Simulation summary

titanium monotelluride (TiTe) (space group F-43m, no. 216) by r2SCAN meta-GGA → calculated band gap 0.0 eV
open-framework silicon (Si24) (space group Cmcm, no. 63), +3% biaxial (100) strain at constant perpendicular cell length by GGA-PBEsol → calculated band gap 0.4 eV; vs lab value: unstrained Si (Cmcm): band gap 1.29 eV (powder, optical absorption edge)
wurtzite MgTe (space group P63mc) by GW (G0W0 from PBE) → calculated band gap 3.7 eV; vs lab value: band gap 3.49 eV (β, wurtzite, direct)
ordered In0.5Ga0.5S, atomically thin sheet, using the InGaSe2 cell parameters by r2SCAN meta-GGA → calculated band gap 1.5 eV
MgZnNBr (space group R3m, no. 160), under 0.5 GPa pressure by DFT-LDA → calculated band gap 1.2 eV
Mg2HfTiO6 (space group Fm-3m) by DFT-LDA → calculated band gap 1.2 eV
ordered W0.5Mo0.5S2 (space group P-6m2, no. 187), +1% uniaxial strain parallel to [1-100] by PBE+D3(BJ) → calculated band gap 0.8 eV; vs lab value: unstrained W0.5Mo0.5S2 (alloy, P63/mmc): band gap 1.4 eV (photoluminescence at ambient conditions)
Sn2CSiO8 (space group C2), +3% biaxial strain in the (100) plane by HSE06@PBE → calculated band gap 4.2 eV
ordered Ga0.625Al0.375N (space group P1, no. 1) by HSE06@PBE → calculated band gap 4.0 eV
ordered Ge0.25Si0.75O2 (space group P321, no. 150), P321-ordered, unlike-pair fraction 12% by HSE06@PBE → calculated band gap 5.9 eV
PbTiO2S (space group P4/mmm) by HSE06 hybrid DFT → calculated band gap 0.9 eV
ZrGe2SiTe8 (space group C2/m) by GGA-PBE → calculated band gap 0.0 eV
SnGe2Te3 (space group Cm, no. 8), -1% biaxial strain parallel to (100) by HSE06@PBE → calculated band gap 0.4 eV
lithium hydroxide (LiOH) (space group R3m, no. 160), uniaxial [0001] strain of -4.5%, laterally clamped by HSE03 → calculated band gap 6.6 eV
hawleyite (cadmium sulphide), +1.5% biaxial strain parallel to (110) by PBE0 → calculated band gap 2.5 eV; vs lab value: unstrained CdS (sphalerite, F-43m): band gap 2.42 eV (298 K)
Ga6NP5 (space group C222, no. 21), +1.2% biaxial strain parallel to (001) by PW91 → calculated band gap 0.7 eV